| crystal | space group | expt. | method | cell volume per atom [Å^3/atom] |
|---|---|---|---|---|
| Ti3V2Ge3 | P6_3/mcm | - | DFT (r2SCAN) | 15.1 |
| V6MnRh | Amm2 | - | DFT (r2SCAN) | 12.9 |
| BaNp2F8 | C2/m | - | r²SCAN+U | 15.7 |
| Ac2ONBr | I-4m2 | - | r²SCAN+rVV10 | 24.5 |
| CsCeFeS3 | P2_1/m | - | r²SCAN+rVV10 | 29.4 |
| CaCl2·H2O | Pnma | - | r²SCAN+rVV10 | 14.9 |
| CsBa2Al2F11 | I4/mmm | - | DFT (r2SCAN) | 16.3 |
| BaTlBi | P3m1 | - | r²SCAN+rVV10 | 37.4 |
| Li3Ag5F8 | R-3m | - | DFT (r2SCAN) | 12.3 |
| Ba3PdP | P2_1/c | - | r²SCAN+rVV10 | 35.0 |
| Rh14CuAl | P4/mmm | - | DFT (r2SCAN) | 13.6 |
| CaCoO3 | P-1 | - | r²SCAN+U | 11.3 |
| BaTi12Se16 | P-1 | - | DFT (r2SCAN) | 21.2 |
| NaAgSn2Cl6 | R3 | - | r²SCAN+rVV10 | 27.6 |
| NaTc12Br25 | P-1 | volume = 28.01 Å³/atom (100 K, diffraction) | r²SCAN+rVV10 | 28.4 |
| KGaBr3 | P21/m | - | r²SCAN+rVV10 | 36.4 |
| RbKCaH4 | I4mm | - | DFT (r2SCAN) | 20.4 |
| Mn2CrSe4 | P-1 | - | DFT (r2SCAN) | 20.2 |
| Ba2CmWO6 | C2/m | - | r²SCAN+U | 15.5 |
| NaCuZr2F11 | P-1 | - | r²SCAN+U | 14.0 |
| Na3Cd2PaS6 | C2/m | - | DFT (r2SCAN) | 21.8 |
| NbNi2P2 | P-3m1 | - | DFT (r2SCAN) | 13.5 |
| Sc8InAl2 | Immm | - | DFT (r2SCAN) | 22.7 |
| Ti6AlSi | P-6m2 | - | DFT (r2SCAN) | 16.0 |
| Zn3InGaO6 | Cm | - | DFT (r2SCAN) | 11.8 |
| Mn2Pd6Au | Fmmm | - | DFT (r2SCAN) | 15.1 |
| C8H12Cl2O4 | P2_1/c | - | r²SCAN+rVV10 | 9.8 |
| LiCeBr5 | C2/c | - | r²SCAN+rVV10 | 33.8 |
| Sr2NiPtZn6 | Fm-3m | - | DFT (r2SCAN) | 21.0 |
| LaPt2In | P6_3/mmc | - | DFT (r2SCAN) | 22.0 |
| Sc4Sb3 | C2/m | - | DFT (r2SCAN) | 25.0 |
| YZn2In2 | I4/mmm | - | DFT (r2SCAN) | 21.1 |